Within rVV10, rhombohedral TlBiTe$_2$ (thallium bismuth telluride) (#166) is found to have a calculated widest DOS gap near the Fermi level E$_F$ of 0.437 eV and a calculated highest occupied to lowest unoccupied eigenvalue gap of 0.437 eV.
The point defect Sb$_{Se}$ (site 1 of 3) in trigonal Ga$_4$Se$_3$S (#156) (1-in-12 doping, with +2% equibiaxial strain parallel to (0001)) was studied in PBE+D3(BJ) (remark: doubtful), where its total spin magnetic moment of the cell equals 0.207 μB and its maximum spin magnetic moment on a single atom equals 0.041 μB.
Within r2SCAN meta-GGA, the point defect P$_{Se}$ (3-fold site) in rhombohedral GeSc$_2$Se$_2$Te$_2$ (#160) (1/8 substitution) is found to have a density of states within about 0.4 eV of the Fermi energy of 0.116 states/eV per atom.
monoclinic AgP$_2$BiSe$_6$ (#4) was studied in DFT (PBE), where its volume per atom equals 29.4 Å³ per atom. In the lab, AgP2BiSe6 (R-3) shows a volume of 25.30 Å³/atom (293 K, diffraction).
Within DFT (PBE), the point defect S$_{N}$ in rhombohedral Ga$_2$NAs (#160) (1/7 substitution) is found to have a density of states within about 0.4 eV of the Fermi energy of 0.126 states/eV per atom.
Within PBEsol+D3(BJ), an atomically thin sheet of InGaSeTe is found to have a calculated band gap E$_g$ of 0.36 eV.
The (11-20) surface of BeGeAs2 (R3m) (7.7 Å film) was studied in PET-MAD-S 1.6 (machine-learned potential), where its E$_{surf}$ equals 0.85 J/m².
Within DFT (PBEsol), CoP (Pnma) is found to have a length of lattice vector a of 5.002 Å, a cell length b of 3.232 Å, a lattice parameter c of 5.471 Å, a density ρ of 6.752 g cm⁻³, an average nearest-neighbour interatomic distance of 2.180 Å and a min. internuclear distance of 2.180 Å. As measured, it has a = 5.076, b = 3.281, c = 5.599 Å (diffraction, on the paper's own axes) and a density of 6.24 g/cm³ (MnP type).
tetragonal MnFe$_2$Co(110) (#99) (4.0 Å thick layer) was studied in r2SCAN meta-GGA, where its density of states within about 0.2 eV of the Fermi energy equals 0.668 states/eV per atom, its near-E$_F$ spin polarization equals -56.70 % and its maximum spin magnetic moment on a single atom equals 3.950 μB.
AlB2-type lutetium diboride(11$\bar{2}$0) (8.0 Å thick layer) was studied in r2SCAN meta-GGA (remark: doubtful), where its density of states within about 0.2 eV of the Fermi energy equals 0.341 states/eV per atom.
Within DFT (PBEsol), trigonal GaAl$_2$As$_3$(11$\bar{2}$0) (#156) (4.0 Å thick layer) is found to have an E$_{surf}$ of 0.63 J/m².
Within DFT (PBE), the point defect Sn$_{Ga}$ in GaSb (gallium antimonide) (1/16 substitution) (remark: doubtful) is found to have an energy of substitution of 0.80 eV.